Calculated properties

r2SCAN+U run on BaCuO2(O2) (space group P-1) finished: largest local moment = 0.33 Bohr magnetons, magnetic polarization J = 0.00 T
r²SCAN run on quaternary Heusler MnFeCoGe finished: largest local moment = 2.97 Bohr magnetons, magnetic polarization J = 1.03 T, unsigned degree of spin polarisation at EF = 81 %, FM stabilisation energy against the most favourable competing order = 16 meV per magnetic atom; vs measured: saturation moment per atom = 1.052 μB (5 K, SQUID magnetometry)
r²SCAN run on FeCuSb (space group P4/nmm) finished: largest local moment = 2.81 Bohr magnetons, magnetic polarization J = 0.63 T, unsigned degree of spin polarisation at EF = 22 %, FM stabilisation energy against the most favourable competing order = 17 meV per magnetic atom; vs measured: ordered moment = 1.5 μB (for Fe, neutron powder diffraction), saturation moment per atom = 0.5667 μB (polycrystal, 2 K, SQUID magnetometry)
r2SCAN+U run on BaMn(PO4)F2 (space group P2_1/c) finished: largest local moment = 3.33 Bohr magnetons, magnetic polarization J = 0.00 T, FM stabilisation energy against the most favourable competing order = -5 meV per magnetic atom
r²SCAN run on Nb7SbSi8O32 (space group I-42m) finished: largest local moment = 0.55 Bohr magnetons, magnetic polarization J = 0.00 T, FM stabilisation energy against the most favourable competing order = -9 meV per magnetic atom
r2SCAN+rVV10 run on PdZrF6 (space group R-3) finished: largest local moment = 1.46 Bohr magnetons, magnetic polarization J = 0.00 T, FM stabilisation energy against the most favourable competing order = -5 meV per magnetic atom
r²SCAN run on MoMn3B4 (space group Pm) finished: largest local moment = 2.60 Bohr magnetons, magnetic polarization J = 1.17 T, unsigned degree of spin polarisation at EF = 11 %, FM stabilisation energy against the most favourable competing order = 79 meV per magnetic atom
r²SCAN run on Ti5ZnGa3 (space group P6_3/mcm) finished: largest local moment = 0.52 Bohr magnetons, magnetic polarization J = 0.00 T, unsigned degree of spin polarisation at EF = 0.00 %, FM stabilisation energy against the most favourable competing order = -6 meV per magnetic atom
HSE06 run on Ti2VO4 (space group Fdd2) finished: largest local moment = 2.00 Bohr magnetons, magnetic polarization J = 0.16 T, FM stabilisation energy against the most favourable competing order = 9 meV per magnetic atom
r²SCAN run on Ba2NiIr (space group R3m) (remark: the magnetic order is undecided) finished: largest local moment = 0.08 Bohr magnetons, magnetic polarization J = 0.05 T
r²SCAN run on V7Cr (space group I4/mmm) (remark: the magnetic order is undecided) finished: largest local moment = 0.53 Bohr magnetons, magnetic polarization J = 0.00 T, unsigned degree of spin polarisation at EF = 0.00 %, FM stabilisation energy against the most favourable competing order = -1 meV per magnetic atom
r2SCAN+U run on hematite (Fe2O3) finished: largest local moment = 3.89 Bohr magnetons, magnetic polarization J = 0.00 T, FM stabilisation energy against the most favourable competing order = -254 meV per magnetic atom; vs measured: ordered moment = 5 μB (α, corundum, for Fe), saturation magnetisation = 0.00314 T (α (hematite, corundum type), weak moment of canted antiferromagnet)